Calculations on Pt2Si [P-62m] (+3% uniaxial strain along [1-100]) with GGA-PBEsol yield a volume of 14.4 Å³/atom. Experiment gives unstrained Pt2Si (I4/mmm) a volume of 15.49 Å³/atom (diffraction). With SevenNet-0 (machine-learned potential), we obtain for TiVO4 [I-4m2] a volume of 11.6 Å³/atom.